First-principles data

crystal; symmetry; case; method; remark; result; lab value
AgCd2InSe4; I-42m, No. 121; -; HSE06; -; theoretical direct gap Eg,dir 1.194 eV; -
TiPd; P4/nmm, No. 129; -; r²SCAN+SOC; -; formation energy from the elements -0.54 eV atom⁻¹; -
CaZn2Si2; I4/mmm, No. 139; -; r2SCAN; -; V/N 17.9 A^3/atom; -
CaNiSi2; R-3m, No. 166; -; HSE06; -; V/N 17.5 A^3/atom; -
LuAl2Si2; P-3m1, No. 164; (0001) in-plane biaxial strain of +1.6%; PBEsol; -; softest optical mode frequency at q = 0 (negative if unstable) 151.5 1/cm; -
SrIrRhO6; P312, No. 149; -; r2SCAN; -; V/N 13.8 A^3/atom; -
Sc2MnAgC; P4/mmm; +1% uniaxial strain along [001]; r²SCAN+rVV10; -; "density of electronic states g(E) within roughly 0.4 eV on either side of the Fermi level 0.478 states/eV per atom; maximum atom-resolved spin moment 3.139 μ_B"; -
MgPtNiZn; I-4m2, No. 119; -; LDA (VWN); -; "density of electronic states g(E) within roughly 0.2 eV on either side of the Fermi level 0.278 states/eV per atom; average electron speed at the Fermi level 8.311 10⁵ m/s"; -
Ga2S3; Cm; -; PBEsol; -; theoretical energy band gap 1.39 eV; Ga2S3 (monoclinic, Cc): band gap = 3.05 eV (single crystal, 300 K, thermoreflectance)
InGaN2; R3m; -; RS-DDH; -; theoretical energy band gap 1.12 eV; In0.5Ga0.5N (alloy, wurtzite, P63mc): band gap = 1.75 eV (film, 295 K, optical absorption)
PbGe3; Cmcm, No. 63; -; PBEsol; without LO-TO splitting; highest phonon wavenumber at q = 0 (without LO–TO splitting) 256 1/cm; -
In3GaSb2As2; Cm, No. 8; -; PBEsol; -; formation energy from the elements -0.12 eV atom⁻¹; -
Cd2HgZn2S5; R3m; -; PBEsol; doubtful; "average ε∞ 7.099; directionally averaged lattice thermal conductivity κL at 300 K 2.753 W/m-K; 300 K lattice thermal conductivity (LTC) transverse to the c axis 3.499 W/m-K; c-axis κ_lat at 300 K 1.262 W/m-K; orientation-averaged phonon thermal conductivity at 300 K for isotopically pure material 2.825 W/m-K; polarization-averaged long-wavelength refractive index 2.664"; -
ZnTe; F-43m; +1.6% uniaxial strain along [111], other dimensions held; DD-r²SCANH; -; theoretical direct gap Eg,dir 2.371 eV; unstrained ZnTe (cubic, F-43m): band gap = 2.2 eV (298 K)
MgTa3B8; P6/mmm, No. 191; -; HSE06; -; bulk modulus K 254 GPa; -
Nb2MoCN2; Amm2, No. 38; -; HSE06; -; density of electronic states g(E) within roughly 0.4 eV on either side of the Fermi level 0.123 states/eV per atom; -
Pt3In4; R-3m; -; MACE-MPA-0 (machine-learned potential); -; formation energy from the elements -0.46 eV atom⁻¹; -
elemental rhodium; P63/mmc, No. 194; -; r2SCAN; -; bulk modulus K 283 GPa; Rh (Fm-3m): bulk modulus = 270.4 GPa (measurement temperature between 1 and 300 K)
La4NiPt3Zn2; Cm, No. 8; -; PET-OMat-S (machine-learned potential); -; "S-wave velocity of the polycrystalline material 1.543 km/s; Debye temperature from elastic constants 183.4 K"; -
Ti2TaMo3; Cmmm, No. 65; -; PBEsol; -; bulk modulus K 203 GPa; -
RhPt2Cu; Pmmm, No. 47; -; HSE06; -; "density of electronic states g(E) within roughly 0.2 eV on either side of the Fermi level 0.696 states/eV per atom; average electron speed at the Fermi level 3.713 10⁵ m/s"; -
YAgSeS; P3m1, No. 156; -; r2SCAN; -; "a 4.104 angstrom; unit cell dimension c 20.40 angstrom; crystallographic density Dx 5.154 g/cm³; mean nearest-neighbour (NN) spacing 2.634 angstrom; minimum first-shell distance around Se 2.567 angstrom; maximum distance from Se to its first-shell neighbors 2.902 angstrom"; -
InGa5ScN7; R3m, No. 160; -; PET-MAD-S 1.6 (machine-learned potential); -; bulk modulus K 169 GPa; -
La6N4SO; C2/m, No. 12; -; r²SCAN-L; -; density of electronic states g(E) within roughly 0.4 eV on either side of the Fermi level 0.265 states/eV per atom; -